DFT results

According to r2SCAN+D3(BJ), CH₃N₃O₂Se [P-1] (external pressure of 4 GPa) has a length of lattice vector a of 5.458 Å, a b-axis length of 5.750 Å, a unit cell dimension c of 7.152 Å, a crystal density of 2.798 g/cc, a mean nearest-neighbour (NN) spacing of 1.264 Å and a min. N–1NN distance of 1.126 Å.

According to DFT-PBEsol, O7 Pb1 Pr2 Sc2 [I4/mmm] (external pressure of 2 GPa) has a length of lattice vector a of 3.990 Å, a unit cell dimension c of 20.45 Å, a crystal density of 7.049 g/cc, a mean nearest-neighbour (NN) spacing of 2.132 Å, a min. Pb–1NN distance of 2.821 Å and a distance from lead to the furthest atom in its first coordination sphere of 3.046 Å.

At the DFT-r2SCAN level, Fe4Co5 [I4/mmm] shows a length of lattice vector a of 8.499 Å, a unit cell dimension c of 2.829 Å, a crystal density of 8.419 g/cc and a mean nearest-neighbour (NN) spacing of 2.443 Å.

According to DFT-r2SCAN, Sn4GeSe5 [I4] has a length of lattice vector a of 9.417 Å, a unit cell dimension c of 6.033 Å, a crystal density of 5.850 g/cc and a mean nearest-neighbour (NN) spacing of 2.779 Å.

According to r2SCAN+D3(BJ), Ge1 In1 S3 [C2/m] (external pressure of 1 GPa) has a length of lattice vector a of 12.21 Å, a b-axis length of 3.614 Å, a unit cell dimension c of 9.936 Å, a crystal density of 4.297 g/cc, a mean nearest-neighbour (NN) spacing of 2.305 Å and a min. Ge–1NN distance of 2.215 Å.

At the r2SCAN+D3(BJ) level, sulfur(VI) oxide [P2₁/c] (+1% (001) biaxial strain) shows a length of lattice vector a of 6.093 Å, a b-axis length of 4.077 Å, a unit cell dimension c of 8.806 Å, a crystal density of 2.593 g/cc, a mean nearest-neighbour (NN) spacing of 1.458 Å and a min. O–1NN distance of 1.401 Å. In experiments on SO3 (P21/c), a = 6.2, b = 4.06, c = 9.31 Å (X-ray diffraction, on the paper's own axes). In experiments on unstrained SO3 (asbestos-like form, P21/c), the density is 2.42 g/cm³.

At the DFT-r2SCAN level, Ni2 Si2 Zr1 [I4/mmm] shows a length of lattice vector a of 3.751 Å, a unit cell dimension c of 9.642 Å, a crystal density of 6.484 g/cc, a mean nearest-neighbour (NN) spacing of 2.381 Å, a min. Si–1NN distance of 2.252 Å and a distance from silicon to the furthest atom in its first coordination sphere of 2.327 Å. Measurements on it find a = 3.75, c = 9.68 Å (diffraction).

At the DFT-r2SCAN level, trigonal BaSi2 [P-3m1] shows a length of lattice vector a of 4.054 Å, a unit cell dimension c of 5.379 Å, a crystal density of 4.198 g/cc and a mean nearest-neighbour (NN) spacing of 2.731 Å. In experiments on BaSi2 (P-3m1), a = 4.061, c = 5.293 Å (polycrystal, powder XRD) and the density is 4.26 g/cm³ (high-pressure form, EuGe2 type).

According to DFT-r2SCAN, Al2 N5 Sc2 Y1 [C2/m] (-1% (001) biaxial strain) has a length of lattice vector a of 5.368 Å, a b-axis length of 15.58 Å, a unit cell dimension c of 5.430 Å, a crystal density of 4.686 g/cc, a mean nearest-neighbour (NN) spacing of 2.127 Å and a min. Sc–1NN distance of 2.171 Å.

According to DFT-HSE06, Al2 Ga2 S5 Se1 [C2] (-0.75% (001) biaxial strain) has a length of lattice vector a of 10.61 Å, a b-axis length of 6.067 Å, a unit cell dimension c of 6.673 Å, a crystal density of 4.007 g/cc, a mean nearest-neighbour (NN) spacing of 2.376 Å and a min. Se–1NN distance of 2.495 Å.

At the DFT-r2SCAN level, N2 Ti1 Zr1 [C2/m] shows a length of lattice vector a of 10.38 Å, a b-axis length of 3.133 Å, a unit cell dimension c of 5.444 Å, a crystal density of 6.362 g/cc, a mean nearest-neighbour (NN) spacing of 2.161 Å and a β (conventional cell) of 99.97 deg.

According to DFT-r2SCAN, Cs2 F6 K1 Ti1 [Fm-3m] (-1.5% (111) biaxial strain) has a length of lattice vector a of 9.059 Å, a crystal density of 4.173 g/cc, a mean nearest-neighbour (NN) spacing of 2.278 Å, a min. Ti–1NN distance of 1.981 Å, a distance from titanium to the furthest atom in its first coordination sphere of 1.981 Å and an out-of-plane strain normal to (111) of 1.808 %. Experiment gives unstrained Cs2 F6 K1 Ti1 (Fm-3m) a = 9.115 Å (diffraction).

At the r2SCAN+D3(BJ) level, β-InSe [P63/mmc] (started as P63/mmc) shows a length of lattice vector a of 4.021 Å, a unit cell dimension c of 16.96 Å, a crystal density of 5.421 g/cc, a mean nearest-neighbour (NN) spacing of 2.643 Å and a min. NN distance for In of 2.643 Å. Measurements on it find a = 4, c = 16.62 Å (β, exfoliated flakes, X-ray diffraction) and a density of 5.55 g/cm³ (hexagonal).

According to DFT-PBEsol, Ga1 Ir2 Mn2 Si1 Ti2 [C222] (magnetic ordering: 120° spiral) has a length of lattice vector a of 5.898 Å, a b-axis length of 5.904 Å, a unit cell dimension c of 5.919 Å, a crystal density of 11.08 g/cc and a mean nearest-neighbour (NN) spacing of 2.548 Å.

At the DFT-HSE06 level, Sc2O3 [Pbca] shows a length of lattice vector a of 5.326 Å, a b-axis length of 5.551 Å, a unit cell dimension c of 15.46 Å, a crystal density of 4.008 g/cc, a mean nearest-neighbour (NN) spacing of 2.060 Å and a min. NN distance for Sc of 2.048 Å. In the lab, Sc2O3 (cubic, Ia-3) shows a density of 3860 kg/m³.

At the DFT-r2SCAN level, Ir8 Ni1 [I4/mmm] shows a length of lattice vector a of 8.090 Å, a unit cell dimension c of 3.816 Å, a crystal density of 21.23 g/cc, a mean nearest-neighbour (NN) spacing of 2.691 Å, a min. Ni–1NN distance of 2.693 Å and a distance from nickel to the furthest atom in its first coordination sphere of 2.701 Å.